Calculated properties

Rb2HAsO4·6H2O (Cc) by r2SCAN meta-GGA → atomic volume 11.1 Å³ per atom
Hf3Cu2Au (P4mm) by r2SCAN meta-GGA → atomic volume 17.7 Å³ per atom
LiNiUS3 (P2_1/m) by r2SCAN meta-GGA → atomic volume 18.6 Å³ per atom
CsMnSbS3 (Cmcm) by r²SCAN+rVV10 → atomic volume 27.3 Å³ per atom
K3TeO3F3 (R3) by r2SCAN meta-GGA → atomic volume 17.1 Å³ per atom
CrCm2N4 (Pnma) by r2SCAN meta-GGA → atomic volume 13.5 Å³ per atom
V5Zn (Cmmm) by r2SCAN meta-GGA → atomic volume 13.3 Å³ per atom
MnNb3Se8 (P-6m2) by r²SCAN+rVV10 → atomic volume 22.0 Å³ per atom
ScMgCuZn (F-43m) by r2SCAN meta-GGA → atomic volume 16.7 Å³ per atom
KCaCo2Cl8 (P-1) by r²SCAN+U+rVV10 → atomic volume 26.0 Å³ per atom
Ba2Au4Ge3Bi (P-4m2) by r2SCAN meta-GGA → atomic volume 24.3 Å³ per atom
RbV3Cl12 (P-3) by r²SCAN+U+rVV10 → atomic volume 31.2 Å³ per atom
Sr4Rh (Fdd2) by r2SCAN meta-GGA → atomic volume 44.5 Å³ per atom
Rb2Pu3AsO12 (P1) by r2SCAN meta-GGA → atomic volume 17.3 Å³ per atom
Sc6Rh5Ir (Cmmm) by r2SCAN meta-GGA → atomic volume 16.6 Å³ per atom
Ti4Co2Ni3 (C2/m) by r2SCAN meta-GGA → atomic volume 13.0 Å³ per atom
LaRh6Ge4 (P-6m2) by r2SCAN meta-GGA → atomic volume 15.7 Å³ per atom
Ni2IrGa (P4/mmm) by r2SCAN meta-GGA → atomic volume 12.2 Å³ per atom
Ba2Zn(BO3)2 (C2/m) by r2SCAN meta-GGA → atomic volume 12.6 Å³ per atom [experiment: Ba2Zn(BO3)2 (Pca21): volume 15.12 Å³/atom (diffraction)]
FeNi5Pd2 (I4/mmm) by r2SCAN meta-GGA → atomic volume 11.9 Å³ per atom
HfZrZn3 (Cmcm) by r2SCAN meta-GGA → atomic volume 17.5 Å³ per atom
Er2Mg (I4/mmm) by r2SCAN meta-GGA → atomic volume 28.4 Å³ per atom
BaMnCl6 (C2/c) by r²SCAN+U+rVV10 → atomic volume 26.4 Å³ per atom
Mg(HSeO3)2 (P2_1/c) by r2SCAN meta-GGA → atomic volume 12.1 Å³ per atom
Nb5W (Cmmm) by r2SCAN meta-GGA → atomic volume 17.6 Å³ per atom
Zr5Ir2Bi2 (Cmce) by r2SCAN meta-GGA → atomic volume 23.0 Å³ per atom
C20H20CuF6N4P (I-4) by r²SCAN+rVV10 → atomic volume 9.7 Å³ per atom
PrOs4Sb12 (Im-3) by r2SCAN meta-GGA → atomic volume 24.2 Å³ per atom
Na4BeCl6 (Cc) by r²SCAN+rVV10 → atomic volume 24.5 Å³ per atom
TaS2 (C2/m) by r²SCAN+rVV10 → atomic volume 19.5 Å³ per atom [experiment: TaS2 (Fmm2): volume 35.06 Å³/atom (diffraction)]
RbTl2SmBr6 (R3) by r²SCAN+rVV10 → atomic volume 38.5 Å³ per atom
Mg5Au4In (P4/mmm) by r2SCAN meta-GGA → atomic volume 18.6 Å³ per atom